Computed values

formula, space group, system, theory, remark, result, experiment
Pd2Al, "Pnma, no. 62", -, "PET-MAD (a learned potential that was trained on r2SCAN), at its own relaxed structure and not DFT's", -, ΔH_f -0.84 eV per atom, -
β-triniobium octabromide, -, -, r2SCAN+D4, with PBEsol+U's ε∞, NAC-corrected ω_max at Γ 306 cm-1, -
perovskite lanthanum scandium oxide, -, -, LAK, -, lattice parameter a 5.841 Å; unit-cell parameter b 8.171 Å; unit-cell edge length c 5.720 Å, "a = 5.794, b = 8.095, c = 5.678 Å (295 K, on the paper's own axes)"
cadmium tetraphosphide (CdP4), "P2_1/c, no. 14", -, r2SCAN+rVV10, -, lattice parameter a 5.259 Å; unit-cell parameter b 5.152 Å; unit-cell edge length c 7.634 Å; angle β between lattice vectors a and c 99.42 °, "a = 5.27, b = 5.19, c = 7.66 Å (X-ray diffraction, on the paper's own axes)"
thallium selenide iodide (Tl6SeI4), "P4/mnc, no. 128", -, r2SCAN, -, ΔH_f -0.70 eV per atom, "formation enthalpy = -609.7 kJ/mol (298 K, EMF)"
barium zinc fluoride (BaZnF4), "Cmc2_1, no. 36", -, vdW-DF3-opt2, -, ΔH_f -3.26 eV per atom, -
CsErZnTe3, Cmcm, on the r2SCAN+rVV10 structure, LC-ωPBE, 4f levels left out, calculated smallest direct gap 6.41 eV, band gap = 2.12 eV (approximate value)
ScAu2, "I4/mmm, no. 139", -, HSE06+D3, -, ΔH_f -0.90 eV per atom, formation enthalpy = -250.2 kJ/mol (high-temperature direct synthesis calorimetry)
pyrite-type PtSb2, Pa-3, -, LDA, -, longitudinal sound speed 4.44 km/s; transverse acoustic velocity 2.46 km/s; T_Debye 289 K, "Debye temperature = 325 K (single crystal, 300 K, calorimetric, approximate, heat capacity)"
yellow-phase caesium tin iodide, "Pnma, no. 62", -, BLYP, -, V/N 53.0 Å³ per atom, "volume = 43.59 Å³/atom (300 K, diffraction)"
Al2Mo3O12, P21/c, -, PBEsol, -, electronic contribution to the dielectric constant 3.18, -
wurtzite cadmium(II) selenide, -, structure relaxed with r2SCAN+rVV10, evGW0, -, calculated smallest direct gap 1.93 eV, band gap = 1.7 eV (hexagonal)
Sr2Bi2O5, "Pnma, no. 62", at the r²SCAN equilibrium geometry, LAK, -, calculated smallest direct gap 2.75 eV, -
Cr5Ge3, "I4/mcm, no. 140", -, rVV10, -, ΔH_f 0.11 eV per atom, -
stibnite Sb2S3, Pnma, -, "MACE-MPA-0 (a learned potential that was trained on PBE), at its own relaxed structure and not DFT's", -, ΔH_f -0.26 eV per atom, formation enthalpy = -36 kcal/mol (298 K)
C14 GdRu2, -, -, "MACE-MPA-0 (a learned potential that was trained on PBE), at its own relaxed structure and not DFT's", -, ΔH_f -0.27 eV per atom, "formation enthalpy = -65.1 kJ/mol (powder, direct synthesis calorimetry)"
cubic zinc monosulfide, -, -, vdW-DF-cx, -, elastic tensor component C33 104 GPa; elastic tensor component C44 47.2 GPa; elastic tensor component C66 47.2 GPa, "C44 = 44.83 GPa (cubic, single crystal, 300 K, ultrasonic)"
K4Nb6O17, Pna21, -, PBE0, -, calculated smallest direct gap 5.15 eV, band gap = 3.3 eV (layered photocatalyst)
RbPSe6, Pca21, -, PBE0, -, calculated smallest direct gap 3.52 eV, -
Cs2CuNbSe4, Fddd, -, optB86b-vdW, -, ΔH_f -1.01 eV per atom, -
EuPd2Si2, "I4/mmm, no. 139", -, vdW-DF2, -, V/N 19.7 Å³ per atom, -
C15 LaPt2, -, -, r2SCAN+D3, -, lattice parameter a 7.781 Å, a = 7.781 Å (diffraction)
MgZn2-type ScFe2, -, -, PBE, -, ΔH_f -0.26 eV per atom, -
disilver tungstate (Ag2WO4), "Pnn2, no. 34", -, r2SCAN, -, V/N 13.6 Å³ per atom, -